DFT results

We ran PBEsol+D3 on a neutral vacant Na site (next to 4 Br and 2 Cl) in BrCl2Na3 (I4/mmm) (30-atom cell) and found that its net μ_spin per cell is 1 Bohr magnetons and its maximum spin magnetic moment on a single atom is 0.194 Bohr magnetons.
When AlB3In2N6 (Cm) is calculated with GGA-PBEsol, the mass per unit volume is 4.848 g cm⁻³, the mean distance to the closest neighbouring atom is 1.620 Å, the unit-cell edge length a is 6.230 Å, the b lattice parameter is 8.290 Å, the unit-cell edge length c is 5.117 Å and the lattice parameter β (conventional cell) is 104.8 deg.
We ran PW91 on the (100) surface of β-Ga2O3 (C2/m) (6.0 Å film) and found that its VBM depth below vacuum is 7.12 eV.
When AuCoSi2 (Pmn2_1) is calculated with GGA-PBEsol, the unit-cell edge length a is 3.477 Å, the b lattice parameter is 5.432 Å and the unit-cell edge length c is 5.852 Å.
When ordered Hf2Si2PI0.5Cl0.5 (I4mm) is calculated with GGA-PBEsol, the mean density of states in a window of roughly ±0.4 eV centred on EF is 0.239 states/eV per atom and the excess enthalpy over a mechanical mixture of P4mm Hf2Si2PI and P4mm Hf2Si2PCl is 25.34 meV per atom.
We ran GGA-PBE on HfIn6MgO12 (C2) (remark: doubtful) and found that its orientationally averaged effective hole mass (harmonic average) is 7.180 m_e.
We ran MACE-MPA-0 (machine-learned potential) on SiC3 (P-4m2) and found that its volume is 8.2 Å³ per atom.
When Cd2PbSeTe2 (Cm) is calculated with r²SCAN, the orientationally averaged effective hole mass (harmonic average) is 0.541 m_e.
We ran PBE+D3(BJ) on a sheet of MoSSe (Imm2) (2 layers) and found that its cleavage energy is 0.55 J m⁻².
We ran r²SCAN on Fe2Ni (C2/m) and found that its mean density of states in a window of roughly ±0.2 eV centred on EF is 0.686 states/eV per atom, its DOS spin polarization near EF is -61.90 % and its maximum spin magnetic moment on a single atom is 2.844 Bohr magnetons.
When a (11-20)-oriented surface of Ca2FN (R-3m) (7.1 Å film) is calculated with HSE06@PBE, the conduction band minimum below the vacuum level is 1.79 eV.
When a sheet of F4Pb (I4/mmm) (3 layers) is calculated with LDA, the conduction band minimum below the vacuum level is 8.62 eV.
We ran PBEsol0 on the (11-20) surface of InAlSbAs (P3m1) (15.3 Å film) and found that its calculated direct gap Eg,dir is 1.707 eV.
We ran GGA-PBEsol on a sheet of ordered Mo0.75W0.25S2 (remark: doubtful: the cell and its end members may not have kept one structure) and found that its alloy formation energy referenced to the corresponding MoS2 and WS2 sheets is -1.590 meV per atom.
We ran GGA-PBEsol on a (010)-oriented surface of AlBN2 (Pmn2_1) (15.1 Å film) and found that its VBM depth below vacuum is 4.69 eV.
We ran GGA-PBEsol on CrB-type ScSi (Cmcm) and found that its unit-cell edge length a is 3.950 Å, its b lattice parameter is 9.824 Å, its unit-cell edge length c is 3.638 Å, its mass per unit volume is 3.436 g cm⁻³, its mean distance to the closest neighbouring atom is 2.584 Å and its minimum interatomic distance is 2.425 Å. When it is measured, a = 3.988, b = 9.882, c = 3.659 Å (powder, experimental cell quoted from ICSD 42946, on the paper's own axes) and the density is 3.363 g/cm³ (X-ray).
When a (11-20)-oriented surface of AlN2Y (P3m1) (6.9 Å film) is calculated with GGA-PBE, the calculated direct gap Eg,dir is 1.614 eV.
When Co at the Ru position in orthorhombic B2Ru (1 in 8) is calculated with SCAN, the mean density of states in a window of roughly ±0.4 eV centred on EF is 0.283 states/eV per atom.
When Fe2MnNi6Pt3 (Pmm2) is calculated with GGA-PBEsol, the unit-cell edge length a is 3.633 Å, the b lattice parameter is 3.636 Å and the unit-cell edge length c is 10.93 Å.
We ran GGA-PBEsol on O4SbTa (Pc) and found that its polycrystalline shear wave velocity is 2.601 km s⁻¹ and its θD from elastic constants is 362.2 K.
When a (110)-oriented surface of NiSi2 (Fm-3m) (9.5 Å film) is calculated with vdW-DF2, the mean density of states in a window of roughly ±0.2 eV centred on EF is 0.312 states/eV per atom.
We ran GGA-PBEsol on a (110) film of ClCs (about 14 Å thick) and found that its conduction band minimum below the vacuum level is 0.95 eV.
When ordered Ba0.25Sr0.75Si2 (R32) is calculated with GGA-PBE, the volume is 24.0 Å³ per atom.
We ran r²SCAN on the (11-20) surface of SbAs (R3m) (14.2 Å film) and found that its surface energy per unit area is 0.55 J m⁻².